| Crystal | Space group | Case | Theory | Computed energy gap [eV] | measured |
|---|---|---|---|---|---|
| chalcopyrite AgGaSe2 | I-42d | on the r2SCAN structure | LC-ωPBE | 5.91 | band gap = 1.8 eV (chalcopyrite, 298 K) |
| orthorhombic lanthanum rhodium oxide (LaRhO₃) | Pnma, No. 62 | r2SCAN-optimized structure | mTASK | 0.97 | band gap = 1.6 eV |
| monoclinic CsCdInTe₃ | C2/c, No. 15 | - | optB86b-vdW | 1.22 | band gap = 1.78 eV (direct) |
| orthorhombic Ba₂BiInSe₅ | Cmc2₁, No. 36 | - | r²SCAN0 | 2.70 | band gap = 1.4 eV |
| trigonal dilithium hexafluorozirconate (Li₂ZrF₆) | P3̄1m, No. 162 | - | HSE06+D3 | 9.18 | - |
| LiInS2 | Pna21 | - | optB86b-vdW | 2.19 | band gap = 3.72 eV (orthorhombic wurtzite-type (beta-NaFeO2 type), single crystal, 80 K, optical absorption edge) |
| monoclinic CsBiGeS₄ | P2₁/c, No. 14 | r2SCAN+rVV10 optimized structure | G0W0@r²SCAN, plus r²SCAN's shift by spin-orbit coupling | 2.67 | CsBiGeS4 (monoclinic): band gap = 2.28 eV |
| orthorhombic molybdenum(III) bromide (MoBr₃) | Pmmn, No. 59 | - | vdW-DF2 | 1.41 | - |
| KF | Fm-3m | on the r2SCAN structure | DD-r²SCANH | 12.16 | band gap = 11.0 eV (rock-salt, approximate) |
| alpha-GeSe | Pnma | on the r2SCAN+rVV10 structure | G0W0@HSE06 | 1.61 | band gap = 1.13 eV (single crystal, room-temperature absorption) |
| beta-NaFeO2-type lithium selenogallate | - | r2SCAN-optimized structure | B3LYP | 3.48 | band gap = 3.34 eV (single crystal, 298 K) |
| monoclinic thallous telluride (Tl₂Te) | C2/c, No. 15 | - | optB88-vdW | 0.63 | - |
| orthorhombic NaIn(TeO₃)₂ | Pbca, No. 61 | - | MS2 | 3.20 | - |
| scheelite-type calcium molybdenum oxide | - | r2SCAN-optimized structure | HSE06 with spin-orbit coupling | 4.88 | band gap = 3.79 eV (tetragonal scheelite, powder, UV-vis diffuse reflectance) |
| delafossite silver indium oxide | R3̄m, No. 166 | r2SCAN-optimized structure | HISS | 2.43 | optical gap = 1.9 eV (optical onset) |
| ilmenite-type sodium metabismuthate | - | - | DFT-r2SCAN | 1.72 | band gap = 2.62 eV |